formula & symmetry & system & method & result & experimental value \\
\hline
CrOBr & #59 & - & r²SCANh & energy gap at the r²SCANh level 2.43 eV; E_g,dir − E_g (r2SCANh) 0.28 eV & - \\
sodium beryllium fluoride (Na3BeF5) & #129 & - & r²SCAN, of the electrons alone, at long wavelengths & optical refractive index 1.331; n_max − n_min 0.002 & - \\
La3Nb2N6 & I4/mmm & - & r2SCAN & formation enthalpy -1.56 eV per atom & - \\
beryllium tungsten oxide (BeWO4) & #216 & - & r²SCAN, of the electrons alone, at long wavelengths & optical refractive index 1.532; n_max − n_min 0.000 & - \\
Sb2TeSe2 & #166 & - & r²SCAN+rVV10 & average volume per atom 28.9 Å^3/atom & Sb2TeSe2 (R3m): volume 28.79 Å³/atom (diffraction) \\
CaHF & #216 & - & HSE06 & calculated E_gap 6.20 eV & - \\
magnesium osmium hydride (Mg2OsH6) & #148 & gap: HSE06, wavelength: 532, thickness: 500 & an independent-particle absorption spectrum with spin-orbit coupling (PBE, with HSE06's shift) & Abbe number with SOC 31.2 & - \\
NbOBrCl & #5 & - & vdW-DF-cx, at 0 K, by one route & spontaneous polarization P_s 20.3 μC cm⁻² & - \\